Calculated properties

## Heusler Co₂MnGa, under biaxial strain of +2% in the (111) plane
N12 results
theoretical band gap: 0.0 eV
measured: unstrained Co2MnGa (Fm-3m): band gap 0 eV (a metal, no gap)

## ScYSe₃ [P2₁/m, monoclinic]
HSE06 results
remark: without LO-TO splitting
top optical phonon: 298 cm⁻¹

## HfTiPd2W2 [Imm2], +1.5% uniaxial strain along [010]
PET-OMat-S (machine-learned potential) results
lowest optical phonon at the zone centre (negative if imaginary): -26.78 cm⁻¹

## ordered Na₂Se₀.₅S₀.₅ [Pmmn, orthorhombic], superlattice, 2/2 stacking
PET-MAD-S 1.6+D3(BJ) (machine-learned potential) results
shear modulus (Hill average): 17.94 GPa
Young's modulus (Hill average): 44.33 GPa
Poisson's ratio (Hill average): 0.236
longitudinal speed of sound in a polycrystal: 4.676 km/s
transverse speed of sound in a polycrystal: 2.749 km/s
elastic Debye temperature: 316.0 K

## Cd₂ZnSeTe₂ [Cmc2₁, orthorhombic]
LDA results
theoretical band gap: 0.5 eV

## Ag₂In [Pmmn, orthorhombic]
r²SCAN+rVV10 results
remark: doubtful: it includes the strain energy of another functional's geometry
energy of formation: 0.0 eV per atom

## RuPtAl2 [Pmmm]
MACE-MPA-0 (machine-learned potential) results
energy of formation: -0.9 eV per atom

## KMgPCl₆ [P312, trigonal]
HSE06 results
theoretical band gap: 4.1 eV

## LuTaSe4 [P2/c]
HSE06 results
mean distance from the Se site to its first shell of neighbours: 2.522 Å

## AlBN₂ [P4̄m2, tetragonal], at 2.5 GPa
SevenNet-0+D3(BJ) (machine-learned potential) results
volume: 8 Å³ per atom

## ScPtCuIn [F4̄3m, cubic]
MACE-MPA-0 (machine-learned potential) results
energy of formation: -0.7 eV per atom

## germanium(IV) fluoride [I4̄3m, cubic], at 2 GPa
LDA results
remark: without LO-TO splitting
top optical phonon: 751 cm⁻¹